Task: estimate the r2SCAN result for Zr3CuO (Cmcm).
Answer: energy of formation -1.28 eV per atom

Task: estimate the r2SCAN result for Ca$_2$Cd$_3$Sn$_6$ (Cmcm, orthorhombic).
Answer: energy of formation -0.28 eV per atom

Q: What does r2SCAN+rVV10 give for w-AlN?
A: The energy of formation is -1.69 eV per atom.
Experiment gives it a formation enthalpy of -318 kJ/mol (298 K, Kubaschewski thermochemical tables).

Q: What does r2SCAN give for Mg$_4$Rh$_7$As$_6$ (Im-3m, cubic)?
A: The energy of formation is -0.70 eV per atom.

Q: What does r2SCAN+U give for LiCoCrO$_4$ (Imma, orthorhombic)?
A: The energy of formation is -1.80 eV per atom.

Q: What does r2SCAN+rVV10 give for Li$_2$IrSn (F-43m, cubic)?
A: The energy of formation is -0.41 eV per atom.

Q: What does r2SCAN give for Ag$_2$AlBSe$_4$ (I-4, tetragonal)?
A: The energy of formation is -0.42 eV per atom.

Q: What does r2SCAN+U give for Li$_4$Mn$_3$O$_8$ (C2/m, monoclinic)?
A: The energy of formation is -2.08 eV per atom.

Task: estimate the r2SCAN result for Y$_3$ThFe$_8$ (R3m, rhombohedral).
Answer: energy of formation 0.04 eV per atom

Task: estimate the r2SCAN result for HfTiNi$_2$H$_6$ (Amm2, orthorhombic).
Answer: energy of formation -0.39 eV per atom

Q: What does r2SCAN+U give for CuV$_6$O$_{15}$ (P1, triclinic)?
A: The energy of formation is -2.20 eV per atom.

Task: estimate the r2SCAN0 result for ScGeTe$_4$ (C2/m, monoclinic).
Answer: energy of formation -0.62 eV per atom

Q: What does r2SCAN give for Na$_2$Mg(SO$_4$)$_2$ (P-3, trigonal)?
A: The energy of formation is -2.03 eV per atom.

Q: What does r2SCAN give for Ba$_2$Ta$_5$O$_9$ (P4/mmm, tetragonal)?
A: The energy of formation is -2.84 eV per atom.

Q: What does r2SCAN give for liberite (Li$_2$BeSiO$_4$)?
A: The energy of formation is -2.83 eV per atom.

Task: estimate the r2SCAN+D4 result for C2H6Se2 (Fdd2).
Answer: energy of formation -0.10 eV per atom